DFT results

GW (G0W0@r2SCAN) gives a neutral sulfur-site vacancy (V_S) (site 3 of 3) in monoclinic gallium(II) sulfide (GaS) [C2/m] (calculated in a cell of 36 atoms) a computed largest eigenvalue gap in the neighborhood of the Fermi level of 2.394 eV and a computed E_LUMO − E_HOMO of 2.394 eV. When undoped GaS (phase not stated) is measured, the band gap is 2.5 eV (indirect, bulk).
HSE06+D3(BJ) gives a neutral Sn-on-Cd antisite in Cd2SnBr6 [C2/m] (36-atom cell) a computed largest eigenvalue gap in the neighborhood of the Fermi level of 3.165 eV and a computed E_LUMO − E_HOMO of 3.165 eV.
r2SCAN+rVV10 predicts that orthorhombic lithium sulphate (Li2SO4) [Cmcm] has a computed largest eigenvalue gap in the neighborhood of the Fermi level of 7.113 eV and a computed E_LUMO − E_HOMO of 7.113 eV.
HSE06 gives germanium replacing indium (Ge_In) in orthorhombic YScInN3 [Pmmn] (1/8 substitution) a computed largest eigenvalue gap in the neighborhood of the Fermi level of 1.615 eV and a computed E_LUMO − E_HOMO of 0.000 eV.
r2SCAN+D3(BJ) gives a neutral oxygen-site vacancy (V_O) (site 4 of 7) in monoclinic H2Ti6O13 [C2/m] (calculated in a cell of 42 atoms) a computed largest eigenvalue gap in the neighborhood of the Fermi level of 3.047 eV and a computed E_LUMO − E_HOMO of 0.313 eV.
HSE06 predicts that strontium replacing lanthanum (Sr_La) (7-fold site) in monoclinic lanthanum oxyorthosilicate (La2SiO5) [P2_1/c] (1/8 substitution) has a computed largest eigenvalue gap in the neighborhood of the Fermi level of 4.401 eV, a computed E_LUMO − E_HOMO of 1.720 eV, a net spin magnetic moment per cell of 1 Bohr magnetons and a highest spin magnetic moment among all atomic sites of 0.823 Bohr magnetons. In the lab, La2SiO5 (P21/c) shows an optical gap of 4.94 eV (undoped, indirect Tauc plot, diffuse reflectance).
HSE06 gives a neutral Li interstitial in monazite-type CaSeO4 [P21/c] (24-atom cell) (remark: doubtful) a computed largest eigenvalue gap in the neighborhood of the Fermi level of 2.410 eV.
DD-RSH-CAM predicts that yttrium replacing scandium (Y_Sc) in cubic Sc4C3 [I-43d] (1/32 substitution) has a computed largest eigenvalue gap in the neighborhood of the Fermi level of 0.904 eV and a computed E_LUMO − E_HOMO of 0.904 eV.
HSE06 predicts that arsenic replacing silicon (As_Si) in trigonal Ge5Si [P31m] (doped with 8.33% arsenic) has a computed largest eigenvalue gap in the neighborhood of the Fermi level of 0.364 eV and a computed E_LUMO − E_HOMO of 0.000 eV.
N12 gives lead replacing germanium (Pb_Ge) (next to 3 S and 3 Te) in trigonal SnGe2STe2 [P3m1] (1/8 substitution) a computed largest eigenvalue gap in the neighborhood of the Fermi level of 0.528 eV and a computed E_LUMO − E_HOMO of 0.528 eV.
HSE06+D3(BJ) gives antimony replacing tellurium (Sb_Te) (site 4 of 4) in orthorhombic HfSnTe4 [Cmc2_1] (1/24 substitution) a computed largest eigenvalue gap in the neighborhood of the Fermi level of 0.273 eV and a computed E_LUMO − E_HOMO of 0.000 eV.
GW (G0W0@r2SCAN) gives monoclinic K3TaNb2O9 [Pm] a computed largest eigenvalue gap in the neighborhood of the Fermi level of 3.631 eV and a computed E_LUMO − E_HOMO of 3.631 eV.
HSE06 predicts that monoclinic CuCd2InSe4 [Cm] has a computed largest eigenvalue gap in the neighborhood of the Fermi level of 0.677 eV and a computed E_LUMO − E_HOMO of 0.677 eV. Measurements on CuCd2InSe4 (alloy, F-43m) find a band gap of 1.05 eV.
r2SCAN-L predicts that the neutral oxygen self-interstitial (O_i) in rhombohedral RaB2PbO6 [R-3] (calculated in a cell of 40 atoms) has a computed largest eigenvalue gap in the neighborhood of the Fermi level of 1.712 eV and a computed E_LUMO − E_HOMO of 0.500 eV.
optPBE-vdW predicts that orthorhombic TiGe3O8 [Pmmm] has a computed largest eigenvalue gap in the neighborhood of the Fermi level of 1.362 eV and a computed E_LUMO − E_HOMO of 1.362 eV.
GW (G0W0@r2SCAN) predicts that arsenic replacing oxygen (As_O) (site 1 of 5) in orthorhombic BaMgTe2O7 [Ama2] (1/28 substitution) has a computed largest eigenvalue gap in the neighborhood of the Fermi level of 2.058 eV and a computed E_LUMO − E_HOMO of 2.058 eV.
WC predicts that chalcopyrite CuBSe2 has a computed largest eigenvalue gap in the neighborhood of the Fermi level of 1.376 eV and a computed E_LUMO − E_HOMO of 1.376 eV.
B1WC predicts that nickel replacing tungsten (Ni_W) in monoclinic strontium tungstate (SrWO4) [C2/c] (1/4 substitution) has a computed largest eigenvalue gap in the neighborhood of the Fermi level of 2.217 eV, a computed E_LUMO − E_HOMO of 1.610 eV, a net spin magnetic moment per cell of 4 Bohr magnetons and a highest spin magnetic moment among all atomic sites of 1.278 Bohr magnetons.
vdW-DF-C09 predicts that orthorhombic ordered W0.25Mo0.75S0.5Te1.5 [Imm2] has a computed largest eigenvalue gap in the neighborhood of the Fermi level of 0.544 eV and a computed E_LUMO − E_HOMO of 0.544 eV.
GW (G0W0@r2SCAN) predicts that tetragonal Cs2MgH4 [I4/mmm] has a computed largest eigenvalue gap in the neighborhood of the Fermi level of 5.119 eV and a computed E_LUMO − E_HOMO of 5.119 eV.
GW (G0W0@r2SCAN) predicts that arsenic replacing gallium (As_Ga) in zinc gallate spinel (1/8 substitution) has a computed largest eigenvalue gap in the neighborhood of the Fermi level of 2.268 eV and a computed E_LUMO − E_HOMO of 2.268 eV.
HSE06 predicts that chlorine replacing sulfur (Cl_S) in monoclinic FeSeS [P2_1/c] (1/8 substitution) has a computed largest eigenvalue gap in the neighborhood of the Fermi level of 0.901 eV and a computed E_LUMO − E_HOMO of 0.000 eV.
HSE06 predicts that a neutral interstitial hydrogen atom (H_i) in monoclinic RbEuAsS3 [P2_1/c] (calculated in a cell of 24 atoms) has a computed largest eigenvalue gap in the neighborhood of the Fermi level of 1.653 eV, a computed E_LUMO − E_HOMO of 0.197 eV, a net spin magnetic moment per cell of 27 Bohr magnetons and a highest spin magnetic moment among all atomic sites of 6.869 Bohr magnetons. In the lab, undoped RbEuAsS3 (P21/c) shows a band gap of 2.0 eV.
HSE06 gives Al2BPAs2 [P3m1] a computed largest eigenvalue gap in the neighborhood of the Fermi level of 1.146 eV and a computed E_LUMO − E_HOMO of 1.146 eV.
rMS-RPBEl predicts that Hf substituting for Sn in La2Sn2O7 [Fd-3m] (1 in 8) has a computed largest eigenvalue gap in the neighborhood of the Fermi level of 3.337 eV and a computed E_LUMO − E_HOMO of 3.337 eV. As measured, undoped La2Sn2O7 (pyrochlore, Fd-3m) has a band gap of 4.3 eV.
r2SCAN+rVV10 predicts that Bi substituting for Zn in Ag2ZnI4 [Pmn21] (1 in 4) has a computed largest eigenvalue gap in the neighborhood of the Fermi level of 0.880 eV and a computed E_LUMO − E_HOMO of 0.880 eV.
r2SCAN+rVV10 predicts that selenium replacing tin (Se_Sn) in ilmenite-type zinc metastannate (1/8 substitution) has a computed largest eigenvalue gap in the neighborhood of the Fermi level of 1.722 eV and a computed E_LUMO − E_HOMO of 1.722 eV. Measurements on undoped ZnSnO3 (R-3) find a band gap of 3.7 eV (powder, optical absorption).
HSE06 gives ruthenium replacing niobium (Ru_Nb) in ilmenite-type LN [R-3] (1/8 substitution) a computed largest eigenvalue gap in the neighborhood of the Fermi level of 3.134 eV, a computed E_LUMO − E_HOMO of 3.134 eV, a net spin magnetic moment per cell of 3 Bohr magnetons and a highest spin magnetic moment among all atomic sites of 1.722 Bohr magnetons. Experiment gives undoped LiNbO3 (R3c) an optical gap of 3.85 eV (optical absorption).
DD-r2SCANH+SOC gives tetragonal Ga2SiTe [I-42d] a computed largest eigenvalue gap in the neighborhood of the Fermi level of 1.313 eV and a computed E_LUMO − E_HOMO of 1.313 eV.
HSE06 predicts that aluminum replacing zinc (Al_Zn) (site 6 of 8) in monoclinic ordered ZnS0.625Te0.375 [Cm] (doped with 12.5% aluminum) has a computed largest eigenvalue gap in the neighborhood of the Fermi level of 1.462 eV and a computed E_LUMO − E_HOMO of 0.000 eV.
r2SCAN gives a neutral phosphorus-site vacancy (V_P) (site 3 of 4) in orthorhombic ordered AlP0.75As0.25 [Amm2] (calculated in a cell of 32 atoms) (remark: doubtful: the k-mesh, or the interpolation on it, may be too coarse) a computed largest eigenvalue gap in the neighborhood of the Fermi level of 0.790 eV.
evGW@r2SCAN predicts that TaCl4 [C2/m] has a computed largest eigenvalue gap in the neighborhood of the Fermi level of 3.236 eV and a computed E_LUMO − E_HOMO of 3.236 eV.